Simulation summary

| Formula | Symmetry | Case | experiment | Theory | Result |
|---|---|---|---|---|---|
| tetragonal C1 Nb1 | I4/mmm | under +1.6% of biaxial strain in the (001) plane | - | DFT-PBE | unit cell dimension a 3.221 angstrom; lattice constant c 4.453 angstrom |
| orthorhombic Mo1 Si6 Ti2 | C222 | Nb_Mo center, 1 in 4 | - | DFT-PBE | unit cell dimension a 4.724 angstrom; lattice parameter b 8.179 angstrom; lattice constant c 6.535 angstrom; average bond length at the dopant site (10 nearest neighbors) 2.688 angstrom; relative change in mean atomic volume 0.772 % |
| hexagonal B1 Ga1 N1 P1 | P-6m2 | - | - | PBE+D3(BJ) | unit cell dimension a 3.199 angstrom; crystal density 3.499 g/cm^3; mean distance to the closest neighbouring atom 1.847 angstrom; mean interatomic distance between gallium and its 3 nearest neighbouring atoms 1.847 angstrom |
| RhPtAl2 | P4/mmm | under -2.25% of biaxial strain in the (001) plane | - | DFT-PBEsol | unit cell dimension a 3.020 angstrom; lattice constant c 6.007 angstrom |
| zinc-blende GaSb | F-43m | Ge substituting for Sb, 25% Ge | - | DFT-PBEsol | unit cell dimension a 5.999 angstrom; average bond length at the dopant site (4 nearest neighbors) 2.463 angstrom; relative change in mean atomic volume -5.402 % |
| hexagonal In1 S1 | P-6m2 | - | - | PBE+D3(BJ) | unit cell dimension a 3.880 angstrom; lattice constant c 16.07 angstrom |
| monoclinic N3 Nb2 Ta4 | C2/m | Sb_Ta center, 25% Sb | - | DFT-r2SCAN | unit cell dimension a 5.473 angstrom; lattice parameter b 9.404 angstrom; lattice constant c 4.997 angstrom; average bond length at the dopant site (3 nearest neighbors) 2.624 angstrom; relative change in mean atomic volume 6.239 % |
| β-Ti3Au | - | Hf_Ti center, 16.7% Hf | - | DFT-r2SCAN | unit cell dimension a 5.152 angstrom; average bond length at the dopant site (14 nearest neighbors) 3.001 angstrom; relative change in mean atomic volume 3.804 % |
| orthorhombic Ge1 Mg1 O4 Zn1 | Imma | - | - | DFT-PBEsol | unit cell dimension a 5.874 angstrom; lattice parameter b 5.889 angstrom; lattice constant c 8.543 angstrom |
| half-Heusler NiMnSb | F-43m | - | a = 5.915 Å (MgAgAs type) | DFT-PBEsol | unit cell dimension a 5.819 angstrom |
| trigonal Cs3Sb2Br9 | - | Sn_Sb center, 1 in 4 | - | DFT-PBE | unit cell dimension a 8.135 angstrom; lattice constant c 9.920 angstrom; average bond length at the dopant site (6 nearest neighbors) 2.822 angstrom; relative change in mean atomic volume -0.744 % |
| rhombohedral Ge3 N8 Si3 | R-3m | - | - | DFT-PBE | unit cell dimension a 5.691 angstrom; lattice constant c 14.02 angstrom |
| scheelite-type NaO4I | - | - | a = 5.331, c = 11.954 Å (tetragonal), density 4.174 g/cm³ (H0_4, tetragonal) | DFT-r2SCAN | unit cell dimension a 5.302 angstrom; lattice constant c 11.76 angstrom; crystal density 4.296 g/cm^3; mean distance to the closest neighbouring atom 1.899 angstrom; shortest interatomic distance d_min 1.779 angstrom |
| orthorhombic Al1 Ga1 O4 Zn1 | Imma | Au_Zn center, 1 in 4 | - | DFT-r2SCAN | unit cell dimension a 5.776 angstrom; lattice parameter b 5.894 angstrom; lattice constant c 8.372 angstrom; average bond length at the dopant site (4 nearest neighbors) 2.125 angstrom; relative change in mean atomic volume 3.160 % |
| monoclinic Al1 In1 Mg2 | P2/m | Si_Al center, 1 in 8 | - | DFT-PBEsol | unit cell dimension a 5.111 angstrom; lattice parameter b 3.197 angstrom; lattice constant c 5.513 angstrom; average bond length at the dopant site (12 nearest neighbors) 3.080 angstrom; relative change in mean atomic volume -0.538 % |
| orthorhombic Ga2 In2 P3 Sb1 | Amm2 | - | - | DFT-PBEsol | unit cell dimension a 4.120 angstrom; lattice parameter b 8.193 angstrom; lattice constant c 11.73 angstrom |
| cubic Re1 S1 Te1 | F-43m | - | a = 10.044 Å (296 K, diffraction) | DFT-PBE | unit cell dimension a 10.18 angstrom; crystal density 8.705 g/cm^3; mean distance to the closest neighbouring atom 2.508 angstrom; shortest interatomic distance d_min 2.347 angstrom |
| tetragonal Hf1 Nb1 O4 | P-4m2 | In_Nb center, 1 in 4 | - | DFT-PBEsol | unit cell dimension a 3.583 angstrom; lattice constant c 5.106 angstrom; average bond length at the dopant site (8 nearest neighbors) 2.372 angstrom; relative change in mean atomic volume 3.707 % |
| rock-salt ZrC | Fm-3m | - | a = 4.698 Å (B1 (NaCl), MC_x), density 6.63 g/cm³ (298 K) | DFT-PBE | unit cell dimension a 4.710 angstrom; crystal density 6.561 g/cm^3; mean distance to the closest neighbouring atom 2.355 angstrom; mean interatomic distance between zirconium and its 6 nearest neighbouring atoms 2.355 angstrom |
| Ge2 S1 Se1 | - | nanosheet | - | DFT-PBEsol | unit cell dimension a 3.848 angstrom; lattice parameter b 4.038 angstrom; vertical distance between the top and bottom atoms 2.497 angstrom |
| orthorhombic Co2 Cu1 Ni1 | Pmm2 | Pt_Cu center, 25% Pt | - | DFT-PBEsol | unit cell dimension a 2.482 angstrom; lattice parameter b 4.083 angstrom; lattice constant c 4.306 angstrom; average bond length at the dopant site (12 nearest neighbors) 2.521 angstrom; relative change in mean atomic volume 2.664 % |
| cubic BaZrO3 | Pm-3m | - | a = 4.192 Å (cubic perovskite, powder, 300 K, X-ray diffraction) | DFT-PBEsol | unit cell dimension a 4.190 angstrom |
| cubic Ag3 Ga1 | Pm-3m | Si_Ga center, 1 in 8 | - | DFT-r2SCAN | unit cell dimension a 4.077 angstrom; average bond length at the dopant site (12 nearest neighbors) 2.871 angstrom; relative change in mean atomic volume -0.206 % |
| cubic Pt1 Sb1 Y1 | F-43m | Hf_Y center, 1 in 8 | - | DFT-PBE | unit cell dimension a 6.602 angstrom; average bond length at the dopant site (4 nearest neighbors) 2.691 angstrom; relative change in mean atomic volume -0.708 % |
| rhombohedral Ni1 Si4 Ti1 | R-3m | - | - | DFT-PBEsol | unit cell dimension a 3.641 angstrom; lattice constant c 22.65 angstrom |
| TiSi | Cmmm | Zr substituting for Ti, 1 in 16 | - | DFT-PBEsol | unit cell dimension a 3.631 angstrom; lattice parameter b 4.165 angstrom; lattice constant c 3.794 angstrom; average bond length at the dopant site (12 nearest neighbors) 2.804 angstrom; relative change in mean atomic volume 1.616 % |
| monoclinic Hf1 S1 Se1 | P21/m | - | - | PBE+D3(BJ) | unit cell dimension a 5.957 angstrom; lattice parameter b 3.664 angstrom; lattice constant c 6.331 angstrom; crystal density 6.959 g/cm^3; mean distance to the closest neighbouring atom 2.577 angstrom; conventional-cell β 90.68 ° |
| tetragonal Cu2 Se2 Tl1 | I4/mmm | - | a = 3.857, c = 14.041 Å (300 K, powder X-ray diffraction) | DFT-PBEsol | unit cell dimension a 3.782 angstrom; lattice constant c 14.13 angstrom; crystal density 8.046 g/cm^3; mean distance to the closest neighbouring atom 2.618 angstrom; shortest interatomic distance d_min 2.439 angstrom |
| monoclinic C1 Si1 | Cm | Sb_Si center (site 4 of 6), 8.33% Sb | - | DFT-PBEsol | unit cell dimension a 16.28 angstrom; lattice parameter b 3.110 angstrom; lattice constant c 5.506 angstrom; average bond length at the dopant site (2 nearest neighbors) 2.108 angstrom; relative change in mean atomic volume 3.129 % |
| AsN | Cmc21 | - | - | rev-vdW-DF2 | unit cell dimension a 2.975 angstrom; lattice parameter b 10.15 angstrom; lattice constant c 3.938 angstrom; crystal density 4.968 g/cm^3; mean distance to the closest neighbouring atom 1.912 angstrom; average layer spacing d_avg 5.074 angstrom |
| triclinic Cd1 Hg3 Te6 Zn2 | P1 | - | - | DFT-PBEsol | unit cell dimension a 4.487 angstrom; lattice parameter b 7.360 angstrom; lattice constant c 11.92 angstrom |
| trigonal S3 Se1 W2 | P3m1 | P_S center (site 1 of 3), 8.33% P | - | PBE+D3(BJ) | unit cell dimension a 3.192 angstrom; lattice constant c 12.13 angstrom; average bond length at the dopant site (3 nearest neighbors) 2.408 angstrom; relative change in mean atomic volume -0.622 % |